First-principles data

GeMo₂Si₇W₂ (Pm), point defect Va_Si⁰ (site 1 of 7), 24-atom cell, from the pure elements by PET-OMAD-S (machine-learned potential) → defect formation energy 2.12 eV
face-centered cubic silver, point defect Agᵢ⁰, 27-atom cell, from the pure elements by PBEsol → defect formation energy 5.06 eV
Ti4S4TeSe3 (P3m1) by LDA (remark: doubtful: it includes the strain energy of another functional's geometry) → energy of mixing from TiSSe and TiSTe in the P3m1 structure 0.893 meV/atom
(110) 3C-silicon carbide surface, 14.0 Å film, hydrogen-capped by RPBE+D3 → ionization potential 4.99 eV
(001) nickel tungstate surface (P2/c), 7.4 Å film by PBE → largest spin moment on one atom 1.557 μB
In₂Li₂N₈Nb₃Ta (C222) by PBE (remark: doubtful: it includes the strain energy of another functional's geometry) → energy of mixing from LiInTa2N4 and LiInNb2N4 in the I-4m2 structure -15.27 meV/atom
MnCoSi (Pnma), (100) surface, 8.4 Å film by PBEsol → density of states within about 0.2 eV of the Fermi level 0.729 states/eV per atom, spin polarisation near the Fermi level -22.03 %, largest spin moment on one atom 3.261 μB
(110) In₂N₅Sc₃ surface (I4/mmm), 4.6 Å film by PBE → electron affinity 3.58 eV
NaNbO3 (R3c), (11-20) surface, 11.0 Å film by LDA → ionization potential 6.67 eV
antifluorite K2O (Fm-3m), (110) surface, 6.7 Å film by r²SCAN+D3(BJ)-ATM → surface energy 0.51 J/m²
PbS₂Ta (P6₃/mmc), point defect Taᵢ⁰, 32-atom cell, from the pure elements by PBE (remark: doubtful: it includes the strain energy of another functional's geometry) → defect formation energy 3.05 eV
(001) TaW₂ surface (Fmmm), 20.3 Å film by PBEsol → surface energy 3.50 J/m²
C₃Hf₂Ti (P-3m1), point defect B_C (next to 3 Hf and 3 Ti), 1 in 12 by PW91 → density of states within about 0.4 eV of the Fermi level 0.188 states/eV per atom
Ge₃La₂Ni₄Si (Amm2) by PET-OMat-S (machine-learned potential) → shear modulus (Hill average) 44.35 GPa, Young's modulus (Hill average) 116.7 GPa, highest zone-centre vibration of the computed cell 321.3 cm⁻¹, energy of mixing from LaNi2Ge2 and LaNi2Si2 in the I4/mmm structure -3.290 meV/atom, Poisson's ratio (Hill average) 0.316, longitudinal speed of sound in a polycrystal 4.745 km/s
(001) NbPZr surface (Pnma), 8.2 Å film by SevenNet-0 (machine-learned potential) → surface energy 2.01 J/m²
rubidium oxide (R-3m) by PBEsol (remark: doubtful: it includes the strain energy of another functional's geometry) → energy of formation -0.96 eV per atom [expt.: Rb2O (Fm-3m): formation enthalpy = -339 kJ/mol (298 K)]
(010) GeN₄Si₂ surface (P2₁/m), 5.9 Å film by PBEsol → surface energy 2.53 J/m²
IrAl3 (R-3m), (11-20) surface, 5.8 Å film by r2SCAN (remark: doubtful) → density of states within about 0.2 eV of the Fermi level 0.467 states/eV per atom
HfO₈Zr₃ (I-42m) by PBEsol0 → calculated widest gap near the Fermi level 6.541 eV, calculated gap between filled and empty levels 6.541 eV
rubidium graphite (P6/mmm) by LDA → bulk modulus 108 GPa
Sb₂SnTe₄ (R-3m), freestanding sheet, 1 layer by HSEsol → electron affinity 4.34 eV
titanium trisulfide (P2₁/m), freestanding sheet, 2 layers by LDA → electron affinity 5.43 eV
ZrPtSi (F-43m), (110) surface, 10.7 Å film by rev-vdW-DF2 (remark: doubtful: the gap is so narrow that the bands may be crossed or inverted) → calculated band gap 0.11 eV
cubic perovskite sodium tantalate by MACE-MPA-0 (machine-learned potential) → volume 12.6 Å³ per atom [expt.: volume = 12.15 Å³/atom (diffraction)]
LaSn2 (Cmmm), (100) surface, 9.1 Å film by PET-OMAD-S (machine-learned potential) → surface energy 0.65 J/m²
Fe₃Sn, thin (0001)-oriented layer, about 8 Å thick, with Si for the outermost Sn by r2SCAN → net moment 1.95 μB per atom
AlGaS₂Se (Cm) by PBE (remark: doubtful: it includes the strain energy of another functional's geometry) → energy of formation -0.74 eV per atom
antimony trisulfide (C2/m), point defect Va_Sb⁰ (5-fold site), 30-atom cell by PBE+D3 (remark: doubtful) → net spin moment of the cell 0.001 μB, largest spin moment on one atom 0.000 μB
BeO₄Te (I-4), point defect Au_Be, 1 in 5 by r2SCAN → net spin moment of the cell 0.999 μB, largest spin moment on one atom 0.518 μB
(11-20) Cd₃SeTe₂ surface (P3m1), 9.2 Å film by PBE → ionization potential 5.44 eV
(001) B20 nickel monosilicide surface (P2₁3), 6.7 Å film by PBEsol → surface energy 1.12 J/m²
(010) cadmium metavanadate surface (C2/m), 3.6 Å film by SevenNet-0 (machine-learned potential) → surface energy 0.35 J/m²